DFT results

compound & space group & system & experiment & theory & remark & result \\
\hline
WMnB8 & P2/m & - & - & DFT-PBEsol & - & volume 7.9 Å³/atom \\
ScYN2 & P4/mmm & - & - & DFT-r2SCAN & - & bulk modulus 186 GPa \\
C$_{4}$Co$_{3}$Er & P6$_{3}$/m, #176 & - & - & DFT-PBE & - & lattice constant a 7.761 Å; lattice constant c 3.136 Å \\
AsBiO$_{4}$Y$_{4}$ & C2/m, #12 & under uniaxial strain of -1.5% in the [010] direction & - & DFT-PBEsol & - & density of states within about 0.2 eV of the Fermi level 0.128 states/eV per atom; energy relative to the unstrained cell 1.541 meV/atom; uniaxial stress, positive in tension -1.482 GPa \\
MoSSe & P$\bar{6}$m2, #187 & (0001)-plane biaxial strain: -0.8% & - & PBE+D3(BJ) & - & strain normal to the (0001) plane 0.300 % \\
AlGa$_{2}$InO$_{6}$ & P$\bar{3}$m1, #164 & (0001)-plane biaxial strain: +0.5% & - & PET-MAD-S 1.6 (machine-learned potential) & - & energy relative to the unstrained cell 0.718 meV/atom; mean in-plane stress, positive in tension 2.122 GPa \\
magnesium germanium nitride & P3m1, #156 & (0001)-plane biaxial strain: -0.75% & MgGeN2 (Pna21): band gap 4.28 eV (film, optical transmittance) & PBE0 & - & calculated smallest direct gap 2.155 eV \\
Ga & Cmce & - & - & BLYP & - & density of states within about 0.2 eV of the Fermi level 0.259 states/eV per atom \\
rock salt indium mononitride & - & - & InN (P63mc): volume 15.39 Å³/atom (diffraction) & BLYP & - & volume 14.0 Å³/atom \\
HfO$_{6}$RuSn$_{2}$ & C2/m, #12 & - & - & MACE-MPA-0 (machine-learned potential) & without LO-TO splitting & top optical phonon 719 cm-1 \\
2H-tungsten(IV) selenide & - & (0001)-plane biaxial strain: -1% & unstrained WSe2 (P63/mmc): volume 20.15 Å³/atom (diffraction) & PBE+D3(BJ) & - & volume 19.5 Å³/atom \\
MgSnO2 & P3m1 & on the lattice of MgZnO2 & - & SCAN & - & density of states within about 0.4 eV of the Fermi level 0.132 states/eV per atom \\